Simulation summary

crystal	space group	system	measured	theory	remark	result
1T-Nb₂CS₂	P-3m1	-	volume = 15.82 Å³/atom (diffraction)	rev-vdW-DF2	-	atomic volume 15.9 Å³/atom
WSe2, doped with 10^20.7 cm⁻³ Nb, grown at 1100 °C with anion share 0.45	-	-	-	HSE06 defect energies with mass action	-	log10 of the free hole concentration p in cm⁻³ 20.70; log10 of the solid solubility limit in atoms/cm³ 21.03; dopant chemical potential relative to saturation -0.228 eV
Ca2NiPt	Pm-3m	(100) surface	-	r²SCAN	-	surface formation energy 0.99 J/m2
ZrMoRu2	I4/mmm	(100) surface	-	r2SCAN+rVV10	-	surface formation energy 2.23 J/m2
SiC: 4H-SiC with 2 C and 1 O added, and 1 Si removed, in charge state −1, structure c80c43	-	-	-	r²SCAN	-	relative energy (starting structure = 0) -15.66 eV
potassium cobalt oxide (K₂Co₂O₃)	C2	-	-	r2SCAN+U	-	magnetization M 0.00 μB per atom
Te2I	P4/nmm	compare: structure	Te2I (phase not stated): band gap = 0.69 eV (single crystal, thermal gap from conductivity, electrical conductivity vs temperature)	PBE	-	electronic band gap at the PBE level 0.00 eV
C₁₁H₉O₁₀	P-3	-	-	r²SCAN	-	calculated smallest direct band-gap energy Eg,dir 4.54 eV
lithium zirconium nitride	P-3m1	-	-	r²SCAN	-	modulus of rigidity (G) 122 GPa; Young modulus 285 GPa
potassium magnesium oxide (K₆MgO₄)	P6₃mc	-	-	r²SCAN	-	atomic volume 18.5 Å³/atom
Si: silicon with 3 Au added and 1 Si removed, in charge state −1, structure 5a6a8e	-	-	-	PBEsol	-	relative energy (starting structure = 0) -0.39 eV
P-doped ZnTe (10^16.65 cm⁻³) grown at 800 °C with an anion share of 0.2	-	-	-	r2SCAN	an upper limit	compensating charge density (log10 of the value in cm⁻³) 12